Computed values

Task: estimate the DFT (LDA) result for the (100) face of aluminum orthotantalate (space group C2/m) (5.8 Å film).
Answer: electron affinity 3.69 eV

Task: estimate the rSCAN result for Te-site I (ITe) in rock salt strontium monotelluride (1 in 16) (remark: doubtful: it includes the strain energy of another functional's geometry).
Answer: substitution energy 0.87 eV

Task: estimate the SevenNet-l3i5 (machine-learned potential) result for O-site N (NO) (next to 2 Nb) in NbZrO$_4$ (space group P$\bar{4}$m2) (1 in 16).
Answer: substitution energy 2.37 eV

Task: estimate the optB88-vdW result for the (010) face of Zr$_2$HfN$_3$ (space group C2/m) (9.6 Å film).
Answer: density of states within about 0.2 eV of the Fermi level 0.367 states/eV per atom

Task: estimate the DFT-r2SCAN result for a neutral Zr vacancy in Hf3ZrCN3 (space group Pmm2) (32-atom cell, from the pure elements) (remark: doubtful: it includes the strain energy of another functional's geometry).
Answer: formation energy 3.60 eV

Task: estimate the DFT-HSE06 result for a neutral W-on-Te antisite in WMoS2Te2 (space group P-6m2) (24-atom cell) (remark: doubtful).
Answer: net spin moment of the cell 0.500 μB and largest spin moment on one atom 0.708 μB

Q: What does HSE06@PBE give for an atomically thin sheet of BiSbTe$_3$?
A: The ionization potential is 5.28 eV.

Q: What does SCAN give for an atomically thin sheet of rhombohedral molybdenum(IV) sulfide (1 layer)?
A: The calculated band gap is 1.86 eV.

Measurements on Fe0.5Co0.5 (alloy) find an ordered moment of 2.9 μB (for Fe, neutron diffraction).
Q: What does DFT-r2SCAN give for CoFe (space group Cmmm)?
A: The density of states within about 0.2 eV of the Fermi level is 0.511 states/eV per atom, the mean Fermi velocity is 5.631 10⁵ m/s, the spin polarisation near the Fermi level is -49.81 % and the largest spin moment on one atom is 2.780 μB.

Q: What does DFT-PBEsol give for the (001) face of zirconium titanate (space group P2/c) (5.1 Å film)?
A: The ionization potential is 5.98 eV.

Q: What does MACE-MPA-0+D3(BJ) (machine-learned potential) give for alpha-trilithium antimonide?
A: The highest zone-centre vibration of the computed cell is 426.9 cm⁻¹.

Task: estimate the rVV10 result for Pd$_3$RbKTe$_4$ (space group Fdd2).
Answer: calculated band gap 0.35 eV

Task: estimate the rev-vdW-DF2 result for Ge$_2$SbAuTe$_5$ (space group P3m1).
Answer: density of states within about 0.4 eV of the Fermi level 0.508 states/eV per atom

As measured, bulk Ge2SSe (alloy, Pnma) has a smallest direct gap of 1.38 eV (polarised absorption and photoreflectance).
Q: What does HSE06@PBE give for an atomically thin sheet of Ge$_2$SSe (space group Pmc2$_1$) (1 layer)?
A: The calculated smallest direct gap is 1.879 eV.

Q: What does PET-OMat-S (machine-learned potential) give for PdPtGe$_2$ (space group Pmc2$_1$)?
A: The formation energy is -0.46 eV/atom.

Q: What does PET-MAD-S 1.6+D3(BJ) (machine-learned potential) give for In$_5$P$_2$As$_3$ (space group R3m)?
A: The volume is 26.9 Å³/atom.

Task: estimate the PET-MAD-S 1.6 (machine-learned potential) result for SnGeSi$_{10}$ (space group Pm).
Answer: formation energy 0.05 eV/atom

Task: estimate the revTPSS result for As-site Si (SiAs) in RhLaAs (space group I4$_1$md) (10% Si).
Answer: density of states within about 0.4 eV of the Fermi level 0.595 states/eV per atom

When WTe2 (1T', 6-layer polytype) is measured, the band gap is 0.06 eV (quantum spin Hall monolayer on bilayer graphene/6H-SiC, scanning tunneling spectroscopy).
Task: estimate the HSE06@PBE result for 2H-tungsten(IV) telluride.
Answer: calculated band gap 1.23 eV

Task: estimate the DFT-PBEsol result for Al$_6$Sr$_4$O$_{13}$ (space group I$\bar{4}$3m).
Answer: density 3.220 g/cm³, mean distance to the nearest neighbour 1.906 Å, lattice constant a 9.057 Å and mean distance from Sr to its 4 nearest neighbours 2.433 Å

Task: estimate the DFT-PBE result for a neutral Ta interstitial in Ba2TiTaO6 (space group P4/mmm) (30-atom cell, from the pure elements).
Answer: formation energy 9.17 eV

Q: What does DFT-r2SCAN give for Al-site Hg (HgAl) in AlSc$_3$N$_4$ (space group R$\bar{3}$m) (1 in 4)?
A: The net spin moment of the cell is 1 μB and the largest spin moment on one atom is 0.122 μB.

Q: What does DFT (LDA) give for Al-site Cd (CdAl) in a sheet of aluminium monosulfide (1 in 18) (remark: doubtful)?
A: The electron affinity is 5.71 eV.

Experimentally, undoped Ag3AsS3 (proustite, R3c) has a band gap of 1.85 eV (powder, diffuse reflectance spectroscopy).
Task: estimate the DFT-PBEsol result for As-site Si (SiAs) in proustite silver orthothioarsenite (1 in 4).
Answer: calculated widest gap near the Fermi level 0.633 eV and calculated gap between filled and empty levels 0.000 eV